DFT results

When HgC$_{10}$N$_2$H$_8$Br$_2$ in Cmmm, no. 65 is calculated with GW (G₀W₀@r2SCAN), the calculated least direct gap is 4.10 eV, the quasiparticle weight at valence top is 0.78, the quasiparticle weight at conduction bottom is 0.79, the calculated band gap with spin-orbit coupling is 3.70 eV and the calculated least direct gap with spin-orbit coupling is 4.03 eV.

When KPuVCl$_6$ in P-31c, no. 163 is calculated with DFT-HSE06, the calculated least direct gap is 2.75 eV.

We ran DFT-HSE06 on Fe$_3$CrSb$_2$(PO$_4$)$_6$ in R3, no. 146 and found that its calculated least direct gap is 3.56 eV and its calculated band gap with spin-orbit coupling is 3.52 eV.

When Tl$_3$PbZn$_2$F$_9$ in P-3m1, no. 164 is calculated with DFT-r2SCAN, the calculated least direct gap is 3.92 eV and the calculated band gap with spin-orbit coupling is 3.66 eV.

When V$_2$Ru$_2$SbAs in Pm, no. 6 is calculated with DFT-HSE06, the calculated least direct gap is 1.31 eV, the calculated band gap with spin-orbit coupling is 1.06 eV and the calculated least direct gap with spin-orbit coupling is 1.28 eV.

When CsEr$_2$Cu$_3$S$_5$ in Cmcm, no. 63 is calculated with DFT-HSE06 (remark: 4f levels left out), the calculated least direct gap is 2.47 eV.

When Li$_3$NbO$_4$ in Pmn2$_1$, no. 31 is calculated with GW (G₀W₀@r2SCAN), the calculated least direct gap is 8.43 eV, the quasiparticle weight at valence top is 0.77, the quasiparticle weight at conduction bottom is 0.85, the calculated band gap with spin-orbit coupling is 8.19 eV and the calculated least direct gap with spin-orbit coupling is 8.41 eV.

When SrMn$_3$O(PO$_4$)$_3$ in P2$_1$/m, no. 11 is calculated with r2SCAN+U, the calculated least direct gap is 0.97 eV.

When AcHI$_2$ in R3m, no. 160 is calculated with DFT-HSE06, the calculated least direct gap is 4.37 eV, the calculated band gap with spin-orbit coupling is 4.21 eV and the calculated least direct gap with spin-orbit coupling is 4.21 eV.

We ran DFT-HSE06 on BiAmV2O8 in I-4m2 and found that its calculated least direct gap is 3.36 eV.

We ran DFT-HSE06 on C$_{11}$H$_{12}$Cl$_2$N$_2$S$_2$ in Fdd2, no. 43 and found that its calculated least direct gap is 3.87 eV and its calculated band gap with spin-orbit coupling is 3.81 eV.

When Sr(BF$_4$)(PF$_6$) in P-62m, no. 189 is calculated with DFT-HSE06, the calculated least direct gap is 10.11 eV and the calculated band gap with spin-orbit coupling is 10.10 eV.

When TaBrCl$_4$ in P-1, no. 2 is calculated with DFT-HSE06, the calculated least direct gap is 3.61 eV, the calculated band gap with spin-orbit coupling is 3.42 eV and the calculated least direct gap with spin-orbit coupling is 3.47 eV.

We ran DFT-HSE06 on K$_2$TeBr$_6$ in P4/mnc, no. 128 and found that its calculated least direct gap is 2.97 eV, its calculated band gap with spin-orbit coupling is 2.53 eV and its calculated least direct gap with spin-orbit coupling is 2.68 eV. In experiments on K2TeBr6 (P21/c), the optical gap is 2.17 eV (optical).

When Np(HPO$_3$)$_2$ in C2/m, no. 12 is calculated with DFT-HSE06, the calculated least direct gap is 3.94 eV.

We ran r2SCAN+U on Li$_2$Ni$_3$TeO$_8$ in C2/m, no. 12 and found that its calculated least direct gap is 0.67 eV and its calculated band gap with spin-orbit coupling is 0.40 eV.

We ran DFT-HSE06 on NpPdBi in F-43m, no. 216 and found that its calculated least direct gap is 0.27 eV.

When LiTlPbCl$_4$ in P2$_1$/m, no. 11 is calculated with DFT-HSE06, the calculated least direct gap is 4.56 eV, the calculated band gap with spin-orbit coupling is 3.94 eV and the calculated least direct gap with spin-orbit coupling is 3.98 eV.

We ran DFT-HSE06 on RbCuCdF$_6$ in Imma, no. 74 and found that its calculated least direct gap is 3.43 eV.

When TlNiO3 in P21/c is calculated with DFT-HSE06, the calculated least direct gap is 1.40 eV and the calculated band gap with spin-orbit coupling is 1.13 eV.

When K$_2$NaSb in P6$_3$/mmc, no. 194 is calculated with r2SCAN+rVV10, the calculated least direct gap is 0.85 eV and the calculated band gap with spin-orbit coupling is 0.70 eV.

When SrCaSi in P4/nmm, no. 129 is calculated with DFT-HSE06, the calculated least direct gap is 0.94 eV and the calculated band gap with spin-orbit coupling is 0.85 eV.

When C$_{12}$H$_{20}$O$_2$ in P2$_1$, no. 4 is calculated with DFT-HSE06, the calculated least direct gap is 5.79 eV and the calculated band gap with spin-orbit coupling is 5.78 eV.

We ran DFT-HSE06 on CuMg(SeO$_4$)$_2$ in P2$_1$/c, no. 14 and found that its calculated least direct gap is 4.29 eV.